## tetragonal Sr$_2$Cu$_2$MgO$_2$S$_2$ [No. 139]
PBEsol results
average volume per atom: 15 Å³ per atom

## trigonal WTiSiC$_3$ [No. 156]
optB88-vdW results
average volume per atom: 12 Å³ per atom

## YHfP2 [R-3m]
HSE06 results
average volume per atom: 20 Å³ per atom

## BaMgAg2 [R-3m]
PBEsol results
average volume per atom: 27 Å³ per atom

## monoclinic CaCdAl$_8$O$_{14}$ [No. 5]
PBEsol results
average volume per atom: 12 Å³ per atom

## MgZnSe2 [Pna21]
HSE06 results
average volume per atom: 25 Å³ per atom

## In5AlAs2Sb4 [P3m1], +1% biaxial strain in the (0001) plane
PBEsol results
average volume per atom: 32 Å³ per atom

## tetragonal Mg$_4$Ag$_3$In [No. 123]
r2SCAN results
average volume per atom: 19 Å³ per atom

## trigonal RaMgSbH [No. 156]
PET-MAD-S 1.6 (machine-learned potential) results
average volume per atom: 28 Å³ per atom

## Ca2RuGa3 [R-3m]
LDA results
average volume per atom: 18 Å³ per atom

## tetragonal MgNbPt$_2$ [No. 123]
PET-OMat-S (machine-learned potential) results
average volume per atom: 16 Å³ per atom

## trigonal Nb$_2$Os [No. 164]
HSE06 results
average volume per atom: 16 Å³ per atom

## monoclinic Cs$_4$AuIBrCl [No. 10]
r2SCAN results
average volume per atom: 50 Å³ per atom

## rhombohedral CaZn$_3$S$_2$Se$_2$ [No. 160]
MACE-MPA-0+D3(BJ) (machine-learned potential) results
average volume per atom: 23 Å³ per atom

## tetragonal Ba$_4$ZnAl [No. 123]
PBEsol results
average volume per atom: 41 Å³ per atom

## cubic ScRhCuAl [No. 216]
HSE06 results
average volume per atom: 15 Å³ per atom

## tetragonal Fr$_5$CuO$_2$Te [No. 123]
PBEsol results
average volume per atom: 38 Å³ per atom

## Heusler ZrNi$_2$Al
HISS results
average volume per atom: 14 Å³ per atom

## B1 germanium carbide
GFN1-xTB (tight binding) results
average volume per atom: 11 Å³ per atom

## MgIr3 [Imm2], -0.75% biaxial strain in the (001) plane
HSEsol results
average volume per atom: 14 Å³ per atom

## orthorhombic zinc metagermanate [No. 51]
r2SCAN+rVV10 results
average volume per atom: 11 Å³ per atom

## A15 V$_3$Sn, +1% isotropic strain within the (001) plane
PBEsol results
average volume per atom: 15 Å³ per atom
experiment: unstrained V3Sn (Pm-3n): volume 15.23 Å³/atom (diffraction)

## Al2ZrO5 [Cmcm], +1% biaxial strain in the (001) plane
PBEsol results
average volume per atom: 11 Å³ per atom

## trigonal magnesium telluride [No. 156]
r2SCAN results
average volume per atom: 34 Å³ per atom
experiment: MgTe (P63mc): volume 33.00 Å³/atom (diffraction)